{"formula": "orthorhombic C₅CrMo₂W₂", "sg": "No. 38", "case": "O_{C} (site 4 of 5), 1 of 25 replaced", "xc": "HSE06", "substitution energy [eV]": -1.97}
{"formula": "tetragonal AgAl₂Mn", "sg": "No. 123", "case": "(110) slab, 7.9 Å thick", "xc": "LDA", "remark": "doubtful: it includes the strain energy of another functional's geometry", "surface energy [J/m2]": 1.93}
{"formula": "monoclinic FrPbSb", "sg": "No. 12", "case": "(110) slab, 8.6 Å thick", "xc": "HSE06", "ionization energy [eV]": 3.70}
{"formula": "tetragonal ordered PdIn₀.₅Ga₀.₅", "sg": "No. 123", "case": "Cd_{In}, 1 of 8 replaced", "xc": "PBEsol", "density of states within about 0.4 eV of the Fermi level [states/eV per atom]": 0.349}
{"formula": "orthorhombic BaFeO₅Sr₂", "sg": "No. 71", "xc": "HSE06", "remark": "doubtful: it includes the strain energy of another functional's geometry", "energy of formation [eV/atom]": -2.32}
{"formula": "monoclinic NiPd₂Si₄", "sg": "No. 12", "xc": "MACE-MPA-0 (machine-learned potential)", "volume [Å³/atom]": 14.8}
{"formula": "tetragonal Ge₂MoZr₂", "sg": "No. 127", "case": "Hf_{Zr}, 1 of 12 replaced", "xc": "r2SCAN", "substitution energy [eV]": 0.21}
{"formula": "TaMo2C2", "sg": "P4/mbm", "xc": "PET-MAD-S 1.6 (machine-learned potential)", "energy of formation [eV/atom]": 0.09}
{"formula": "orthorhombic Pd₃Pt₄", "sg": "No. 71", "case": "(100) slab, 5.5 Å thick", "xc": "r2SCAN", "density of states within about 0.2 eV of the Fermi level [states/eV per atom]": 1.980}
{"formula": "tetragonal Ni₃Pt₄Sn", "sg": "No. 139", "case": "(100) slab, 5.8 Å thick", "xc": "r2SCAN", "density of states within about 0.2 eV of the Fermi level [states/eV per atom]": 0.794, "spin polarisation near the Fermi level [%]": -49.21, "largest spin moment on one atom [μB]": 1.062}
{"formula": "tetragonal Ge₂SiSr₅", "sg": "No. 140", "case": "Pb_{Si}, 1 of 4 replaced", "xc": "PBEsol", "remark": "doubtful: it relaxed to a cell whose proportions differ from the given one's by over 8%", "density of states within about 0.4 eV of the Fermi level [states/eV per atom]": 0.506}
{"formula": "triclinic FeRuSc₁₀", "sg": "No. 2", "xc": "r²SCAN+rVV10", "energy of formation [eV/atom]": -0.10}
{"formula": "rhombohedral CoIr₄", "sg": "No. 166", "case": "(0001) slab, 10.8 Å thick", "xc": "PBEsol+SOC", "work function [eV]": 5.58}
{"formula": "orthorhombic Ge₂HfO₈Ti", "sg": "No. 44", "case": "Hᵢ×, pure-element reservoirs, 24-atom supercell", "xc": "PBEsol", "defect formation energy [eV]": 0.26}
{"formula": "MgZnO2", "sg": "P2/m", "case": "neutral F interstitial, 32-atom cell", "xc": "PBEsol", "remark": "doubtful", "calculated widest gap near the Fermi level [eV]": 0.547, "experiment": "MgZnO2 (alloy, P63mc): band gap 4.5 eV (film)"}
{"formula": "orthorhombic PbSn₂Te₃", "sg": "No. 71", "case": "(010) slab, 9.5 Å thick", "xc": "SCAN+rVV10", "ionization energy [eV]": 4.34}
{"formula": "triclinic C₁₂Nb₇P₂Ta₇V₇", "sg": "No. 1", "case": "closely spaced impurity pair", "xc": "r2SCAN", "shortest distance between the two P atoms [Å]": 2.564}
{"formula": "tetragonal Ga₄In₄Mg", "sg": "No. 139", "xc": "r2SCAN", "lattice constant a [Å]": 9.097, "lattice constant c [Å]": 4.764}
{"formula": "orthorhombic Al₈Co₃Cu₂", "sg": "No. 65", "case": "Rh_{Co} (8-fold site), 1 of 6 replaced", "xc": "HSE06", "density of states within about 0.4 eV of the Fermi level [states/eV per atom]": 0.241}
{"formula": "CaAlAsO", "sg": "P63mc", "xc": "HSE06", "calculated widest gap near the Fermi level [eV]": 2.876, "calculated gap between filled and empty levels [eV]": 2.876}
{"formula": "trigonal CeH₂O₆P₂", "sg": "No. 164", "case": "two-dimensional (2D) nanosheet, 1-layer", "xc": "TM", "ionization energy [eV]": 6.71}
{"formula": "tetragonal AuRh₂Ti₃", "sg": "No. 123", "case": "Mn_{Ti} (next to 8 Rh and 4 Ti), 1 of 12 replaced", "xc": "MACE-MPA-0 (machine-learned potential)", "substitution energy [eV]": 0.71}
{"formula": "tetragonal silver(I) chloride", "sg": "No. 136", "xc": "HSE06", "calculated widest gap near the Fermi level [eV]": 2.739, "calculated gap between filled and empty levels [eV]": 2.739, "experiment": "AgCl (Fm-3m): band gap 3.0 eV"}
{"formula": "orthorhombic HfScZr₆", "sg": "No. 38", "case": "Nb_{Hf}, 1 of 4 replaced", "xc": "SevenNet-0 (machine-learned potential)", "substitution energy [eV]": 0.42}
{"formula": "Pd6NiSn", "sg": "P4/mmm", "xc": "SevenNet-0 (machine-learned potential)", "volume [Å³/atom]": 15.5}
{"formula": "tetragonal In₄NbRh₆Ti", "sg": "No. 139", "xc": "TM", "density of states within about 0.4 eV of the Fermi level [states/eV per atom]": 0.751, "energy of mixing from TiRh3In2 and NbRh3In2 in the P4/mmm structure [meV/atom]": 24.75}
{"formula": "θ-tantalum mononitride", "xc": "vdW-DF", "density of states within about 0.4 eV of the Fermi level [states/eV per atom]": 0.058}
{"formula": "triclinic Ba₃Ca₈Sr₃", "sg": "No. 2", "xc": "OFR2", "density of states within about 0.4 eV of the Fermi level [states/eV per atom]": 1.349}
{"formula": "trigonal In₃Ni₂", "sg": "No. 164", "case": "Ir_{Ni}, 1 of 12 replaced", "xc": "r²SCAN+rVV10", "remark": "doubtful: it includes the strain energy of another functional's geometry", "substitution energy [eV]": -0.04}
{"formula": "monoclinic HgMgSe₂Te₂Zn₂", "sg": "No. 6", "xc": "HSE06", "calculated band gap [eV]": 1.43}
{"formula": "tetragonal F₂Fe₂OSe₂Sr₂", "sg": "No. 139", "case": "(100) slab, 6.0 Å thick", "xc": "HSE06", "remark": "doubtful: the result may owe much to the strain of another method's geometry", "density of states within about 0.2 eV of the Fermi level [states/eV per atom]": 0.045, "spin polarisation near the Fermi level [%]": 22.94}
{"formula": "trigonal AgPt", "sg": "No. 164", "case": "(101̄0) slab, 9.6 Å thick", "xc": "HSE06", "remark": "doubtful: the cells may differ in a second way, such as a distortion that only some of them made, so their differences needn't come from the stated change", "work function [eV]": 4.81}